| formula | symmetry | system | measured | functional | remark | result |
|---|---|---|---|---|---|---|
| Al2CTe | P-4m2 | - | - | DFT-LDA | - | E_f -0.05 eV per atom |
| cubic Ti-Nb-Cr compound TiNbCr4 | F-43m, No. 216 | - | - | r2SCAN meta-GGA | - | ρ_calc 7.157 g/cc; average distance from each atom to its closest neighbor 2.567 angstrom; cell parameter a 6.866 angstrom; ⟨d⟩ from the Ti site to its 16 NNs 2.878 angstrom |
| Sr2CdBi2 | Cmc21 | - | - | LDA+U | doubtful: the gap is so narrow that the bands may be crossed or inverted | calculated direct gap Eg,dir 0.071 eV |
| cubic Au-In-Pd compound Au4In7Pd | P-43m, No. 215 | - | - | DFT (PBEsol) | without LO-TO splitting | highest-frequency Γ mode without LO–TO splitting 160 cm^-1 |
| tetragonal zirconium aluminum carbide ZrAlC2 | P4/mmm, No. 123 | - | - | r2SCAN meta-GGA | without LO-TO splitting | highest-frequency Γ mode without LO–TO splitting 668 cm^-1 |
| monoclinic lithium lanthanum ruthenium oxide LiLa2RuO6 | C2/m, No. 12 | - | - | r2SCAN meta-GGA | not the ground state | minimum optical phonon frequency ω_min at the Γ point (imaginary modes negative) 88.27 cm^-1 |
| tetragonal lutetium hafnium niobium oxide LuHf2NbO8 | I-4, No. 82 | - | - | MACE-MPA-0 (machine-learned potential) | without LO-TO splitting | highest-frequency Γ mode without LO–TO splitting 780 cm^-1 |
| TiRu2Ni | P4/mmm | - | - | MACE-MPA-0 (machine-learned potential) | - | E_f -0.29 eV per atom |
| monoclinic calcium lead tin telluride CaPbSn2Te4 | P2/m, No. 10 | - | - | mBEEF | doubtful: it includes the strain energy of another functional's geometry | E_f -0.65 eV per atom |
| cubic scandium platinum phosphide ScPtP | F-43m, No. 216 | - | - | RPA@r2SCAN | - | E_f -1.10 eV per atom |
| orthorhombic Ir-Ni-Cu compound IrNiCu2 | Pmm2, No. 25 | - | - | r2SCAN meta-GGA | - | volume 12.1 A^3/atom |
| Sc6TaVO2 | Fm-3m | - | - | DFT (PBEsol) | without LO-TO splitting | highest-frequency Γ mode without LO–TO splitting 424 cm^-1 |
| ZrSiO4 | I41/amd | +4.5% biaxial strain in the (110) plane | unstrained ZrSiO4 (I41/amd): volume 10.88 Å³/atom (diffraction) | DFT (PBEsol) | - | volume 11.3 A^3/atom |
| cubic V-Mo-Cr compound V2MoCr | Fm-3m, No. 225 | under uniaxial strain of +0.75% in the [110] direction | - | r2SCAN meta-GGA | - | minimum optical phonon frequency ω_min at the Γ point (imaginary modes negative) 239.9 cm^-1 |
| Al7Sb | P-6m2 | - | - | DFT (PBEsol) | - | E_f 0.12 eV per atom |
| tetragonal cesium thallium chloride Cs3TlCl4 | I4/mmm, No. 139 | - | - | TASK | - | average electron effective mass 0.87 m_e |